Computed values

According to PBEsol, NaGaCr2O8 (C2/m) (+2.4% biaxial strain in the (100) plane) has a calculated direct gap Eg,dir of 2.171 eV.
According to RS-DDH, orthorhombic Mg3TeSe2 (Immm, no. 71) ((010) biaxial strain, ε = -1%) has a calculated direct gap Eg,dir of 1.680 eV.
According to HSE06, tetragonal GeCl2F (I4/mmm, no. 139) has a calculated direct gap Eg,dir of 2.799 eV.
At the N12-SX level, Na2Cd2PSb (R3m) shows a calculated direct gap Eg,dir of 0.203 eV.
Experiment gives Al0.5In0.5P (alloy, F-43m) a smallest direct gap of 2.69 eV (film, 5 K). According to r²SCAN, trigonal InAlP2 (P3m1, no. 156) (using the InAlAs2 cell parameters) has a calculated direct gap Eg,dir of 1.443 eV.
At the GW (G0W0 from r²SCAN) level, trigonal Pb5Se4Te (P3m1, no. 156) shows a calculated direct gap Eg,dir of 1.176 eV.
At the PBEsol level, hexagonal CsPbCO3H (P-6m2, no. 187) (pressurized to 3 GPa) shows a calculated direct gap Eg,dir of 0.974 eV.
Experiment gives unstrained Ca3GeO (Imma) a band gap of 0.8 eV (powder, diffuse reflectance). At the HSE12s level, cubic inverse perovskite Ca3GeO ((001) biaxial strain, ε = +1%) shows a calculated direct gap Eg,dir of 0.421 eV.
At the r²SCAN+D3(BJ) level, HfS2 (P-3m1) (on the lattice of HfSe2) shows a calculated direct gap Eg,dir of 2.308 eV.
At the LDA level, cubic NaSrHgBi (F-43m, no. 216) (-4.5% (001) biaxial strain, out-of-plane dimension fixed) shows a calculated direct gap Eg,dir of 0.260 eV.
As measured, unstrained Ta2O5 (Amm2) has a band gap of 4.0 eV (powder, diffuse reflectance). According to MN15-L, Ta2O5 (C2/m) (-2.25% biaxial strain in the (010) plane) has a calculated direct gap Eg,dir of 3.968 eV.
According to DD-RSH-CAM, tetragonal Ca2MoSeO8 (I-4, no. 82) (under +3.6% shear between [110] and [001]) has a calculated direct gap Eg,dir of 7.268 eV.
At the rVV10 level, monoclinic C6H8N2O2 (P2_1/c, no. 14) (+2.4% (001) biaxial strain, out-of-plane dimension fixed) shows a calculated direct gap Eg,dir of 2.194 eV.
According to HSE06, orthorhombic magnesium gallium oxide (Pnma, no. 62) has a calculated direct gap Eg,dir of 4.931 eV.
According to mBJ, RbAgC2 (P42/mmc) has a calculated direct gap Eg,dir of 3.495 eV.
At the HSE06 level, orthorhombic Rb2PdF3Cl (Amm2, no. 38) (using the K2PdF3Cl cell parameters) shows a calculated direct gap Eg,dir of 3.470 eV.